Simulation summary

| Crystal | Symmetry | System | Functional | Remark | Result | experimental value |
|---|---|---|---|---|---|---|
| ZnHfO3 | R3c | lattice parameters set to ZnTiO3 values | HSE | - | calculated Eg^dir 6.100 eV | - |
| Cs2TlVSe4 | I-42m | ε_[110] = -2.25%, uniaxial | HSE | - | calculated Eg^dir 2.555 eV | - |
| Ga2Al2Te3S3 | Cm | - | DD-PBE0 | - | calculated Eg^dir 1.719 eV | - |
| YScCSe | P6_3mc | - | r²SCAN | doubtful: the gap is so narrow that the bands may be crossed or inverted | calculated Eg^dir 0.775 eV | - |
| ZnHg4SSe4 | Imm2 | - | HISS | - | calculated Eg^dir 0.575 eV; harmonic average of the effective mass of holes over crystal directions 0.142 m0 | - |
| KAgBr2 | P4/nmm | - | HSE | - | calculated Eg^dir 3.432 eV | - |
| stannous chloride (SnCl2) | C2/m | - | mTASK | - | calculated Eg^dir 3.831 eV | SnCl2 (Pnma): band gap 3.9 eV (300 K, diffuse reflectance) |
| Na4BaSb2 | R-3m | lattice parameters set to Na4BaAs2 values | HSE | - | calculated Eg^dir 1.795 eV | - |
| zinc metastannate (ZnSnO3) | C2/m | - | DFT-LDA | - | calculated Eg^dir 0.884 eV | ZnSnO3 (R-3): band gap 3.7 eV (powder, optical absorption) |
| Cd3Hg3Se5Te | P3m1 | biaxially strained by -1% in the (10-10) plane | HISS | - | calculated Eg^dir 0.303 eV; E_strained − E_unstrained 1.737 meV atom⁻¹; avg. in-plane stress (+ = tension) -0.904 GPa | - |
| scheelite-type barium tungstate | - | (001) biaxial strain, ε∥ = -3%, ε⊥ = 0 | optB88-vdW | - | calculated Eg^dir 4.644 eV | - |
| Rb2NaLiTe2 | P-4m2 | lattice parameters set to Cs2NaLiTe2 values | mTASK | - | calculated Eg^dir 5.481 eV | - |
| KN3 | R-3m | - | DD-PBE0 | - | calculated Eg^dir 8.072 eV | - |
| Sc2InGaN4 | P2/m | biaxially strained by +0.8% in the (001) plane | DD-r2SCANH | - | calculated Eg^dir 3.042 eV | - |
| Ag2MgSiO4 | I-42m | - | r²SCAN | - | calculated Eg^dir 1.409 eV | - |
| zinc-blende boron phosphide | - | ε_[110] = +1%, uniaxial | GGA-PBEsol | - | calculated Eg^dir 3.253 eV | BP (F-43m): smallest direct gap 4.25 eV (film, photo- and electroreflectance) |
| CuNbO3 | C2/m | +3% biaxial strain in the (100) plane | DD-RSH-CAM | - | calculated Eg^dir 3.150 eV | unstrained CuNbO3 (C2/m): smallest direct gap 2.09 eV (powder, diffuse reflectance) |
| GaAlAsSb | P3m1 | - | HSE | - | calculated Eg^dir 0.467 eV | - |
| Ga6P3As2Sb | P-4m2 | - | GGA-PBEsol | - | calculated Eg^dir 0.553 eV | - |
| RbScIn2Cl6 | R3 | - | DD-r2SCANH | - | calculated Eg^dir 5.146 eV | - |
| Cs2GaF5 | P4/mmm | - | HISS | - | calculated Eg^dir 8.906 eV; harmonic average of the effective mass of holes over crystal directions 3.630 m0; modulus of rigidity (Hill average) 13.79 GPa; Young's modulus (Voigt–Reuss–Hill average) 34.89 GPa; elastic stiffness constant C11 42.07 GPa; elastic stiffness constant C12 5.48 GPa | - |
| NaAuO2 | C2/m | - | r2SCAN0 | - | calculated Eg^dir 4.413 eV | - |
| ferroelectric LiNbO3 | R3c | - | QSGW | - | calculated Eg^dir 6.372 eV | smallest direct gap 4.3 eV (single crystal, 298 K, direct transition) |
| KLi2P | Fm-3m | - | PBEsol+D3 | - | calculated Eg^dir 2.003 eV | - |